SnGe2SiO8 (Cmmm), uniaxial strain ∥ [100]: -0.5% | LDA | volume 9.5 Å^3/atom
SnGeSe2 (Pmc21), uniaxial strain ∥ [100]: -4.5% | rVV10 | volume 26.8 Å^3/atom
Pb2FeCoO6 (Fm-3m), under 8 GPa pressure | LDA | volume 10.2 Å^3/atom
Ni3Cu3In2 (R3m), under 3 GPa pressure | GGA-PBEsol | volume 12.8 Å^3/atom
3R-copper indium oxide, under biaxial strain of +1.6% in the (11-20) plane | PBEsol+D3(BJ) | volume 13.5 Å^3/atom [experiment: unstrained CuInO2 (R-3m): volume = 13.60 Å³/atom (diffraction)]
Cd5HgSe6 (Cm), uniaxial strain ∥ [100]: +1.2% | SevenNet-l3i5+D3(BJ) (machine-learned potential) | volume 29.0 Å^3/atom
CdHgZn2S4 (Cm), under biaxial strain of -1% in the (100) plane | PET-MAD-S 1.6 (machine-learned potential) | volume 22.2 Å^3/atom
ZrTaNb5N7 (Cm) | MACE-MPA-0 (machine-learned potential) | volume 11.3 Å^3/atom
KNbS3 (R3m), +0.75% uniaxial strain along [0001] | GGA-PBE | volume 24.2 Å^3/atom
AgLaO2 (R-3m) | GGA-PBE | volume 16.4 Å^3/atom
InGaO3 (P63/mmc) | LDA | volume 11.4 Å^3/atom [experiment: volume = 11.42 Å³/atom (diffraction)]
ZrIrSi2 (Pmn21) | GGA-PBE | volume 15.7 Å^3/atom
C54 TiSi2 (Fddd), +1% uniaxial strain along [001] | PET-OMat-S (machine-learned potential) | volume 14.2 Å^3/atom [experiment: unstrained TiSi2 (Fddd): volume = 14.14 Å³/atom (diffraction)]
YSi2TaO8 (I-4m2) | GGA-PBEsol | volume 11.0 Å^3/atom
InGaSe2 (P-6m2) | LDA | volume 26.0 Å^3/atom
Zn2STe (P3m1) | GGA-PBEsol | volume 23.5 Å^3/atom
Nb3VC2N2 (Cm), uniaxial strain ∥ [001]: +2% | PET-OMat-S (machine-learned potential) | volume 10.9 Å^3/atom
calcium cyanamide (R-3m), under biaxial strain of +0.5% in the (0001) plane | GGA-PBEsol | volume 14.4 Å^3/atom [experiment: unstrained CaCN2 (R-3m): volume = 14.54 Å³/atom (diffraction)]
lithium gallium sulfide (Pmmm) | GGA-PBEsol | volume 21.5 Å^3/atom [experiment: LiGaS2 (Pna21): volume = 19.90 Å³/atom (diffraction)]
Pt10In2CS (Pmmm), under 3 GPa pressure | GGA-PBE | volume 15.5 Å^3/atom
Na2TaNbO6 (Pmm2) | r²SCAN | volume 12.4 Å^3/atom
Be3Cd4SeTe6 (Cm) | PET-MAD-S 1.6 (machine-learned potential) | volume 28.3 Å^3/atom
Mg2CdZnO4 (P4/mmm), under biaxial strain of -1.5% in the (100) plane | PW91 | volume 10.9 Å^3/atom
CuBiTe2 (R3m), at 4 GPa | WC | volume 24.7 Å^3/atom